BaMg11Al (C2/m, monoclinic); r²SCAN; volume 24.6 Å³ per atom
La2Pd5Si (I4mm, tetragonal); r²SCAN; volume 20.8 Å³ per atom
NbRuPtGa (I-4m2, tetragonal); r²SCAN; volume 15.1 Å³ per atom
Cs2Ag2NpSe4 (C2/m); r²SCAN+rVV10; volume 29.5 Å³ per atom
Ba2YNpS6 (P21/c, monoclinic); r²SCAN+rVV10; volume 27.1 Å³ per atom
Rb2YOs3O12 (R-3m, rhombohedral); r²SCAN; volume 15.6 Å³ per atom
W2Ir9Pd (P4/mmm, tetragonal); r²SCAN; volume 14.5 Å³ per atom
Na3BeAlSi2O8 (P21212, orthorhombic); r²SCAN; volume 11.9 Å³ per atom
Sc3RhS6 (R-3); r²SCAN; volume 19.8 Å³ per atom
ScAg2In (P63/mmc); r²SCAN; volume 20.2 Å³ per atom; vs expt.: ScAg2In (Fm-3m): volume 18.97 Å³/atom (diffraction)
Na2PdIn8 (P4/mmm, tetragonal); r²SCAN; volume 24.1 Å³ per atom
PuGa4 (Imma, orthorhombic); r²SCAN; volume 18.9 Å³ per atom
TlAuCl3 (C2/m); r²SCAN+rVV10; volume 27.2 Å³ per atom
VRu2Ir (Ama2, orthorhombic); r²SCAN; volume 13.6 Å³ per atom
Sc2AgAu (P4/mmm); r²SCAN; volume 19.6 Å³ per atom
Co2Pt (I4/mmm, tetragonal); r²SCAN; volume 12.4 Å³ per atom